DFT results

zinc-blende aluminum phosphide [F-43m, no. 216], +1.5% uniaxial strain along [001] by LDA → lowest ω_opt(Γ) (< 0 if imaginary) 435.7 1/cm, average electronic part of the relative permittivity 8.336, zero-frequency electronic refractive index (directional average) 2.887, refractive index difference ne − no 0.019; vs experiment: unstrained AlP (F-43m): electronic permittivity 7.54; unstrained AlP (zincblende, F-43m): refractive index 3 (300 K)
tetragonal AlInP2 [P-4m2, no. 115], +1% uniaxial strain along [001] by GFN1-xTB (tight binding) → E(ε) − E(0) 0.377 meV/atom, uniaxial tensile stress (negative in compression) 0.510 GPa
RuNi2Si6 [P-3m1] by PBE → heat of formation -0.35 eV/atom
orthorhombic ZnMg3F8 [Imm2, no. 44] by PBE → heat of formation -3.27 eV/atom